r²SCAN run on Ru2AgCu4 (space group R3m) finished: volume = 13.1 Å³/atom
HSE06 run on TiNb2 (space group P63/mmc) finished: volume = 18.3 Å³/atom
PET-MAD-S 1.6 (machine-learned potential) run on AuAgMo16 (space group #12), -0.8% [100] uniaxial strain finished: volume = 16.0 Å³/atom
rVV10 run on C12H20CoN2O12 (space group #12), under 0.5 GPa pressure finished: volume = 9.0 Å³/atom; vs experiment: C12H20CoN2O12 (C2/m) at ambient pressure: volume 9.18 Å³/atom (293 K, diffraction)
PBEsol run on TiZrHfCo6Si6 (space group #42) finished: volume = 12.9 Å³/atom
r²SCAN run on WNb2Hf2C5 (space group #160), ε_biax = +0.8% in the (0001) plane finished: volume = 11.6 Å³/atom
r²SCAN run on MoY2Ba3O9 (space group #164) finished: volume = 15.5 Å³/atom
PET-MAD-S 1.6 (machine-learned potential) run on Cd3Hg2ZnTe6 (space group Cm) finished: volume = 34.1 Å³/atom
r²SCAN run on RbUO3Cl (space group P21/m), +3% uniaxial strain along [100] finished: volume = 21.6 Å³/atom; vs experiment: unstrained RbUO3Cl (P21/m): volume 20.88 Å³/atom (296 K, diffraction)
HSE06 run on Ca3Al2O6 (space group I4/mmm) finished: volume = 11.5 Å³/atom; vs experiment: Ca3Al2O6 (Pm-3m): volume 13.43 Å³/atom (diffraction)
LDA run on lithium aluminate (LiAlO2) (space group #122) finished: volume = 9.8 Å³/atom; vs experiment: LiAlO2 (P41212): volume 10.43 Å³/atom (345 K, diffraction)
PBEsol run on Rh3PtCu4 (space group P2/m) finished: volume = 12.8 Å³/atom
r²SCAN run on yttrium monosulfide (YS) (space group #194), NiAs-type starting geometry finished: volume = 21.6 Å³/atom; vs experiment: YS (Fm-3m): volume 20.65 Å³/atom (diffraction)
LAK run on Ga4Sb3N (space group #221) finished: volume = 22.4 Å³/atom
r2SCAN+rVV10 run on C6H14Cl4CoSb2 (space group #14) finished: volume = 12.7 Å³/atom
SevenNet-0+D3(BJ) (machine-learned potential) run on Zn2Mg2SSe3 (space group #113) finished: volume = 23.4 Å³/atom
EAM (force field) run on NiCoTi (space group #107), under 7.5 GPa pressure finished: volume = 12.4 Å³/atom
rSCAN run on TiFeAs (space group #189) (remark: doubtful: it relaxed to a cell whose proportions differ from the given one's by over 8%) finished: volume = 15.1 Å³/atom
r2SCAN+SOC run on Ta8Ru3Cd (space group P4/mmm) finished: volume = 17.1 Å³/atom
rVV10 run on C20H20F6O4PS12 (space group P-1), -1.5% uniaxial strain along [010] finished: volume = 11.7 Å³/atom; vs experiment: unstrained C20H20F6O4PS12 (P-1): volume 12.20 Å³/atom (293 K, diffraction)
PBEsol run on Pb7S5Se2 (space group #12) finished: volume = 26.5 Å³/atom
PBEsol run on IrRb4S4 (space group #12) (remark: not the ground state) finished: volume = 31.1 Å³/atom
PET-OMat-S (machine-learned potential) run on AlMo5 (space group Cmmm), -0.75% biaxial strain in the (010) plane finished: volume = 15.5 Å³/atom
SevenNet-0 (machine-learned potential) run on cubic quadruple perovskite Mn7SrO12, ε_biax = -2% in the (001) plane finished: volume = 10.6 Å³/atom
mBEEF run on InMoN2 (space group R-3m) finished: volume = 13.3 Å³/atom
PBEsol run on AlZn2 (space group #71) finished: volume = 15.0 Å³/atom
r²SCAN run on Sn3Sb2Se6 (space group #162) finished: volume = 28.9 Å³/atom
r²SCAN run on NbW2Mo4 (space group C2/m), at 12 GPa finished: volume = 15.4 Å³/atom
r2SCAN+rVV10 run on InBiAs2 (space group #160) finished: volume = 24.8 Å³/atom
MACE-MPA-0+D3(BJ) (machine-learned potential) run on KLiZn3O4 (space group Cm) finished: volume = 12.5 Å³/atom
MACE-MPA-0 (machine-learned potential) run on CoYSm (space group #71), ε_biax = -0.5% in the (100) plane finished: volume = 25.0 Å³/atom
rVV10 run on germanium tetrafluoride (GeF4) (space group #15) finished: volume = 14.3 Å³/atom; vs experiment: GeF4 (I-43m): volume 16.50 Å³/atom (diffraction)